Calculated properties

Within r2SCAN, brannerite-type ZnV₂O₆ (at 4 GPa) is found to have a volume of 10.5 Å³/atom. When ZnV2O6 (C2) at ambient pressure is measured, the volume is 11.07 Å³/atom (diffraction).
Within RPBE, CuPt-ordered InGaP₂ is found to have a volume of 24.4 Å³/atom.